First-principles data

When NaLi₂N in R3̄m is calculated with r²SCAN, the mean atomic volume is 11.8 Å³ per atom. Experimentally, NaLi2N (Cmmm) has a volume of 13.53 Å³/atom (diffraction).

When botallackite (Cu₂(OH)₃Cl) is calculated with r²SCAN+rVV10, the mean atomic volume is 10.7 Å³ per atom. In experiments on it, the volume is 10.92 Å³/atom (diffraction).